First-principles data

HSE06 gives ScTiAg4Al2 [P4/mmm] a density of states within about 0.2 eV of the Fermi level of 0.262 states/eV per atom.
r2SCAN+D3(BJ) gives ZrTi2Te6 [P-31m] a formation energy of -0.89 eV per atom.
PBEsol gives W2IrRh [Cmmm] a longitudinal speed of sound in a polycrystal of 5.627 km/s, a transverse speed of sound in a polycrystal of 3.174 km/s and an elastic Debye temperature of 430.2 K.
LDA predicts that TaIr5Al4 [P4/mmm] has a density of states within about 0.2 eV of the Fermi level of 0.194 states/eV per atom.
HSE06 predicts that SnGe3Si6 [I-4m2] (-3% strain along the [110] axis, no transverse cell relaxation) has a calculated smallest direct gap of 0.759 eV, an energy relative to the unstrained cell of 9.044 meV/atom and a uniaxial stress, positive in tension of -4.402 GPa.
WC predicts that MgHf2Sn [P4/mmm] has a formation energy of -0.20 eV per atom.
MACE-MPA-0 (machine-learned potential) predicts that Si4GeSn3 [Pmm2] (-0.8% equibiaxial strain in (010)) has an energy relative to the unstrained cell of 1.047 meV/atom and a mean in-plane stress, positive in tension of -0.810 GPa.
PBEsol gives GaPOSe3 [P1] an elastic Debye temperature of 222.1 K.
HSEsol predicts that β-MoB [Cmcm] (+1.2% biaxial strain in the (100) plane) has a density of states within about 0.2 eV of the Fermi level of 0.341 states/eV per atom, a mean Fermi velocity of 7.504 10⁵ m/s, an energy relative to the unstrained cell of 6.201 meV/atom and a mean in-plane stress, positive in tension of 8.153 GPa.
PBEsol gives Ti3BC3 [P4/mmm] an elastic constant C33 of 581.8 GPa, an elastic constant C44 of 125.4 GPa, a Poisson's ratio (Hill average) of 0.218, a longitudinal speed of sound in a polycrystal of 9.778 km/s, a transverse speed of sound in a polycrystal of 5.870 km/s and an elastic Debye temperature of 906.4 K.
r2SCAN gives Co3CuAl4 [P4/mmm] (remark: without LO-TO splitting) a highest zone-center phonon of 418 cm⁻¹.
HSE06 gives Na2BiInS4 [P2/m] (constrained to the Na2BiInSe4 lattice) a calculated smallest direct gap of 2.501 eV.
LDA gives 1T-NbTe2 [P-3m1] a volume of 24.9 Å³ per atom. In experiments on NbTe2 (C2/m), the volume is 26.20 Å³/atom (diffraction).
BLYP+SOC predicts that AcSCl [F-43m] (+1% biaxial strain in the (111) plane) (remark: without LO-TO splitting) has a highest zone-center phonon of 203 cm⁻¹.
r2SCAN predicts that antiperovskite Ti3InN has a lattice constant a of 4.181 Å, a density of 6.190 g/cm³, a mean distance to the nearest neighbour of 2.264 Å, a shortest distance from N to its first shell of neighbours of 2.090 Å and a longest distance from N to its first shell of neighbours of 2.090 Å. As measured, Ti3InN (Pm-3m) has a = 4.19 Å (powder) and a density of 6.15 g/cm³ (cubic, X-ray density).
r2SCAN predicts that CdGaAsS [R3m] has an electron effective mass of 0.07 electron masses.